Computed values

Ge3Si2C3 (P3m1) was studied in DFT-PBE, where its density of states within about 0.4 eV of the Fermi energy equals 0.190 states/eV per atom.
Within PBE+D3(BJ), an isolated sheet of ordered AlSe0.5S0.5 (R3m) (thickness of 3 layers) (remark: doubtful) is found to have an ionisation energy of 5.56 eV.
Within DFT-PBE, the ordered In0.6Al0.4P0.6As0.4 (010) surface (Cm) (slab thickness = 8.2 Å) is found to have a conduction band minimum below the vacuum level of 3.86 eV.
Within DFT-PBEsol, the α-Sn (111) surface (film thickness: 7.5 Å, termination: H) is found to have a conduction band minimum below the vacuum level of 4.38 eV.
Within DFT-PBE, CsRbHfF6 (P3m1) is found to have a CBM effective mass of 0.53 mₑ.
Within DFT-PBEsol, CoCu2 (I4/mmm) is found to have a density of states within about 0.2 eV of the Fermi energy of 0.815 states/eV per atom, a Fermi-surface average of v_F of 3.573 10⁵ m/s, a near-E_F spin polarization of -61.17 %, an arithmetic mean of the Voigt and Reuss shear moduli of 66.37 GPa, a Young's modulus (Voigt–Reuss–Hill average) of 178.1 GPa and a second-order elastic constant C11 of 315.4 GPa.
GeSiN2O (Cc) was studied in DFT-PBE, where its theoretical maximum gap around the Fermi energy equals 4.088 eV and its theoretical energy of the lowest unoccupied state relative to the highest occupied state equals 4.088 eV.
the B20 RuGe (001) surface (P2_13) (slab thickness = 4.8 Å) was studied in DFT (LDA), where its theoretical E_gap equals 0.00 eV. Measurements on bulk RuGe (B20 cubic, P213) find a band gap of 0.15 eV (ceramic, electrical resistivity).
Within HSEsol, Sc2InGaO6 (Cm) is found to have a theoretical maximum gap around the Fermi energy of 4.532 eV and a theoretical energy of the lowest unoccupied state relative to the highest occupied state of 4.532 eV.
ordered Hf0.125Zr0.125Ti0.75N (P2/m) was studied in PET-MAD-S 1.6 (machine-learned potential), where its atomic volume equals 10.1 A^3/atom.
Within PBEsol+U, a substitutional copper impurity at the zinc site (site 1 of 2) in MgCdZnO3 (P3m1) (25% Cu substitution) (remark: doubtful) is found to have a net μ_spin per cell of 0.207 Bohr magnetons and a maximum local spin moment of 0.082 Bohr magnetons.
PdNi2 (P-3m1) was studied in MEAM (force field), where its B_0 equals 187 GPa.